Calculated properties

Formula  Symmetry  System  Functional  Volume per atom [Å³ per atom]  experimental value
tetragonal HfSn₃O₈  I4̄2m, #121  under an applied pressure of 5 GPa  PET-MAD-S 1.6 (machine-learned potential)  11.1  -
schafarzikite (FeSb₂O₄)  -  -  PBE  16.0  volume = 15.60 Å³/atom (diffraction)
tetragonal Mg₂GeSiN₄  I4̄, #82  -  PET-OMAD-S (machine-learned potential)  11.2  -
trigonal AuInS₂  P3m1, #156  -  PBEsol  24.3  -